First-principles data

formula & symmetry & theory & Δn(ω→0) in the IPA & independent-particle refractive index in the long-wavelength limit & expt. \\
\hline
Cu$_2$GeMgTe$_4$ & #121 & r²SCAN with independent particles and HSE06's gap, at long wavelengths & 0.223 & 3.27 & - \\
alpha-molybdenum ditelluride & - & r²SCAN with independent particles and HSE06's gap, at long wavelengths & 0.710 & 3.92 & size of the birefringence 1.54 (roughly, negative, for light of 1,550 nm, by spectroscopic ellipsometry, on exfoliated multilayer flakes), refractive index 3.3 (2H, at 1550 nm, along c, spectroscopic ellipsometry) \\
MgGa2GeN4 & I-42m & r²SCAN with independent particles and G0W0's gap, at long wavelengths & 0.016 & 2.14 & - \\
InSe2 & C2/m & r²SCAN with independent particles and HSE06's gap, at long wavelengths & 0.487 & 3.12 & - \\
monoclinic gallium(III) oxide & - & r²SCAN with independent particles and HSE06's gap, at long wavelengths & 0.025 & 1.86 & refractive index 1.93 \\
quicklime (CaO) & - & r²SCAN with independent particles and HSE06's gap, at long wavelengths & 0.000 & 1.82 & refractive index 1.838 (lime, at 589 nm) \\
strontium gallium tantalate (Sr$_2$GaTaO$_6$) & #87 & r²SCAN with independent particles and HSE06's gap, at long wavelengths & 0.007 & 1.99 & - \\
elpasolite F$_6$GaKRb$_2$ & - & r²SCAN with independent particles and HSE06's gap, at long wavelengths & 0.000 & 1.43 & - \\
EuNd$_2$S$_4$ & #122 & r²SCAN with independent particles and HSE06's gap, at long wavelengths & 0.041 & 2.72 & - \\
V9O17 & P-1 & r²SCAN+U with independent particles and r²SCAN+U's gap, at long wavelengths & 0.701 & 3.81 & - \\
H$_5$MgRb$_3$ & #140 & r²SCAN with independent particles and HSE06's gap, at long wavelengths & 0.009 & 1.63 & - \\
Ba4Zr3TiO12 & P4/mmm & r²SCAN with independent particles and HSE06's gap, at long wavelengths & 0.007 & 2.09 & - \\
Cs$_2$NiO$_2$ & #139 & r²SCAN+U with independent particles and r²SCAN+U's gap, at long wavelengths & 0.297 & 1.87 & - \\
AsS$_6$Sb$_3$ & #26 & r²SCAN+rVV10 with independent particles and HSE06's gap, at long wavelengths & 0.667 & 3.41 & - \\
Ag$_2$S$_3$Si & #14 & r²SCAN+rVV10 with independent particles and HSE06's gap, at long wavelengths & 0.055 & 2.42 & - \\
O$_{12}$W$_2$Y$_5$ & #12 & r²SCAN+U with independent particles and r²SCAN+U's gap, at long wavelengths & 0.409 & 2.24 & - \\